DFT results

cubic Pd2Si (space group Fm-3m, #225)
functional: BLYP
volume: 16.8 Å³ per atom
measured: Pd2Si (P-62m): volume = 13.94 Å³/atom (diffraction)

monoclinic NiSc2TbC4 (space group C2/m, #12)
functional: GGA-PBE
remark: 4f levels left out
theoretical gap between filled and empty bands at the mesh's k-points, which can be wider than the band gap (0 if under 0.1 eV): 0.00 eV

CdI2-type TiTe2
functional: LDA
density of states within about 0.2 eV of the Fermi level: 0.481 states/eV per atom
mean Fermi velocity: 4.612 10⁵ m/s

cubic perovskite NbSrO3, +2% uniaxial strain along [001]
functional: GGA-PBEsol
density of states within about 0.2 eV of the Fermi level: 0.239 states/eV per atom
energy relative to the unstrained cell: 4.296 meV/atom
uniaxial stress, positive in tension: 5.583 GPa